Cd2SSe (P-1) by hybrid DFT (HSE06) -> theoretical largest gap near E_F 0.650 eV, theoretical gap between the highest occupied and lowest unoccupied levels 0.650 eV
GaS (#166), W substitutional on Ga, 1 of 14 replaced by HSE06+D3(BJ) (remark: doubtful) -> theoretical largest gap near E_F 0.879 eV [lab value: GaS (3-layer polytype, R-3m): band gap = 2.55 eV (film, room-temperature photoluminescence)]
AuSr8As5 (#82), neutral vacant Sr site (site 1 of 2), supercell of 28 atoms by DFT (r2SCAN) -> theoretical largest gap near E_F 0.799 eV, theoretical gap between the highest occupied and lowest unoccupied levels 0.039 eV
K2Rb2OBr2 (#139) by hybrid DFT (HSE06) -> theoretical largest gap near E_F 2.123 eV, theoretical gap between the highest occupied and lowest unoccupied levels 2.123 eV
Al3InAsSb3 (#38), Ga substitutional on Al (next to 1 As and 3 Sb), 1 of 12 replaced by hybrid DFT (HSE06) -> theoretical largest gap near E_F 0.961 eV, theoretical gap between the highest occupied and lowest unoccupied levels 0.961 eV
Al4GaScN6 (#156), O substitutional on N (site 2 of 6), 1 of 24 replaced by DFT (PBEsol) (remark: doubtful: the moment doesn't fit the electron count, so bands are partly filled on this k-mesh) -> theoretical largest gap near E_F 2.732 eV, theoretical gap between the highest occupied and lowest unoccupied levels 0.000 eV
thortveitite-type Sc2Ge2O7 (#12), Rh substitutional on Sc, 1 of 6 replaced by hybrid DFT (HSE06) -> theoretical largest gap near E_F 3.967 eV, theoretical gap between the highest occupied and lowest unoccupied levels 3.967 eV
Sb6S2Se2Te5 (C2/m) by HSE06+D3(BJ) -> theoretical largest gap near E_F 0.365 eV, theoretical gap between the highest occupied and lowest unoccupied levels 0.365 eV